Formula & Space group & expt. & Functional & Remark & Result \\
\hline
Mn6TiO8 & Fm-3m, #225 & - & HSE06 hybrid DFT & - & highest magnetic moment on any atom 4.26 μ_B; μ_0M_s 0.00 T; lowest energy among non-FM spin configurations, referenced to FM -76 meV per magnetic atom \\
Bi12SbO20 & I23, #197 & - & r²SCAN+rVV10 & the magnetic order is undecided & highest magnetic moment on any atom 0.13 μ_B; μ_0M_s 0.02 T \\
CuMg4O5 & C2, #5 & - & r²SCAN+U & - & highest magnetic moment on any atom 0.66 μ_B; μ_0M_s 0.00 T; lowest energy among non-FM spin configurations, referenced to FM -22 meV per magnetic atom \\
Ag14RhI3F12 & C2/m, #12 & - & r2SCAN meta-GGA & the magnetic order is undecided & highest magnetic moment on any atom 1.51 μ_B; μ_0M_s 0.05 T; lowest energy among non-FM spin configurations, referenced to FM -7 meV per magnetic atom \\
Co3Ni2Pt4 & C2/m, #12 & - & r2SCAN meta-GGA & - & highest magnetic moment on any atom 2.16 μ_B; μ_0M_s 0.90 T; absolute spin polarisation at the Fermi level 67 %; lowest energy among non-FM spin configurations, referenced to FM 10.7 meV per magnetic atom \\
Eu4ZrN4 & C2/m & - & r2SCAN meta-GGA & - & highest magnetic moment on any atom 6.49 μ_B; μ_0M_s 2.10 T; absolute spin polarisation at the Fermi level 100 %; lowest energy among non-FM spin configurations, referenced to FM 27 meV per magnetic atom \\
CsGdRu4Si4 & P4/mmm, #123 & - & r2SCAN meta-GGA & the magnetic order is undecided & highest magnetic moment on any atom 7.05 μ_B; μ_0M_s 0.00 T; absolute spin polarisation at the Fermi level 0.00 %; lowest energy among non-FM spin configurations, referenced to FM -1 meV per magnetic atom \\
ZnMn2N3 & R3m, #160 & - & r2SCAN meta-GGA & the magnetic order is undecided & highest magnetic moment on any atom 3.10 μ_B; μ_0M_s 0.00 T; absolute spin polarisation at the Fermi level 0.00 % \\
Ta2N3 & P63/mmc, #194 & - & r2SCAN meta-GGA & the magnetic order is undecided & highest magnetic moment on any atom 0.10 μ_B; μ_0M_s 0.13 T; absolute spin polarisation at the Fermi level 10 % \\
CeYN2 & R-3m, #166 & - & r2SCAN meta-GGA & the magnetic order is undecided & highest magnetic moment on any atom 0.56 μ_B; μ_0M_s 0.12 T; absolute spin polarisation at the Fermi level 56 %; lowest energy among non-FM spin configurations, referenced to FM 1 meV per magnetic atom \\
Ag6CuMn5F36 & P-1, #2 & - & r²SCAN+U & the magnetic order is undecided & highest magnetic moment on any atom 2.50 μ_B; μ_0M_s 0.19 T; absolute spin polarisation at the Fermi level 100 %; lowest energy among non-FM spin configurations, referenced to FM 3 meV per magnetic atom \\
NaFeO3 & Imma, #74 & - & r²SCAN+U & - & highest magnetic moment on any atom 3.16 μ_B; μ_0M_s 1.00 T; absolute spin polarisation at the Fermi level 51 %; lowest energy among non-FM spin configurations, referenced to FM 94 meV per magnetic atom \\
BaCu3MnN3 & P-6m2 & - & r2SCAN meta-GGA & - & highest magnetic moment on any atom 1.92 μ_B; μ_0M_s 0.00 T; absolute spin polarisation at the Fermi level 0.00 %; lowest energy among non-FM spin configurations, referenced to FM -128 meV per magnetic atom \\
SrMnO3 & Pm-3m, #221 & ordered moment = 2.6 μB (cubic perovskite, for Mn) & r²SCAN+U & - & highest magnetic moment on any atom 2.51 μ_B; μ_0M_s 0.00 T; lowest energy among non-FM spin configurations, referenced to FM -75 meV per magnetic atom \\
Mg24OsMo7N32 & Cm & - & r²SCANh & the magnetic order is undecided & highest magnetic moment on any atom 0.73 μ_B; μ_0M_s 0.03 T \\
Ba3V2O7 & I4/mmm & - & r²SCAN+U & - & highest magnetic moment on any atom 0.76 μ_B; μ_0M_s 0.00 T; lowest energy among non-FM spin configurations, referenced to FM -51 meV per magnetic atom \\
VW11O33 & P1 & - & r²SCAN+U & the magnetic order is undecided & highest magnetic moment on any atom 0.67 μ_B; μ_0M_s 0.07 T; absolute spin polarisation at the Fermi level 52 %; lowest energy among non-FM spin configurations, referenced to FM -4 meV per magnetic atom \\
Y12ScMg45 & R3m & - & r2SCAN meta-GGA & the magnetic order is undecided & highest magnetic moment on any atom 0.27 μ_B; μ_0M_s 0.01 T; absolute spin polarisation at the Fermi level 9 % \\
Zr15Ni16Sn14Sb2 & I-42m, #121 & - & r2SCAN meta-GGA & the magnetic order is undecided & highest magnetic moment on any atom 0.06 μ_B; μ_0M_s 0.01 T; absolute spin polarisation at the Fermi level 14 %; lowest energy among non-FM spin configurations, referenced to FM 0.0 meV per magnetic atom \\
NaY12Zr2MoO24 & R-3, #148 & - & r2SCAN meta-GGA & the magnetic order is undecided & highest magnetic moment on any atom 1.73 μ_B; μ_0M_s 0.06 T; lowest energy among non-FM spin configurations, referenced to FM 0.0 meV per magnetic atom \\
γ-Ni2SiO4 & - & Ni2SiO4 (Pnma): ordered moment = 2.08 μB (for Ni, the larger of two sites' moments, at 2 K, by neutron diffraction, on a powder) & HSE06 hybrid DFT & - & highest magnetic moment on any atom 1.72 μ_B; μ_0M_s 0.00 T; lowest energy among non-FM spin configurations, referenced to FM -1 meV per magnetic atom \\
Fe2RhO3(BO3) & Pm, #6 & - & r²SCAN+U & - & highest magnetic moment on any atom 3.82 μ_B; μ_0M_s 0.00 T; lowest energy among non-FM spin configurations, referenced to FM -161 meV per magnetic atom \\
CsBa6TiRu4O18 & P-3m1 & - & r²SCAN+rVV10 & the magnetic order is undecided & highest magnetic moment on any atom 1.29 μ_B; μ_0M_s 0.02 T; absolute spin polarisation at the Fermi level 100 %; lowest energy among non-FM spin configurations, referenced to FM -35 meV per magnetic atom \\
Mn2Cr5SbO12 & P-3m1, #164 & - & r²SCAN+U & - & highest magnetic moment on any atom 4.02 μ_B; μ_0M_s 0.27 T; lowest energy among non-FM spin configurations, referenced to FM -25 meV per magnetic atom \\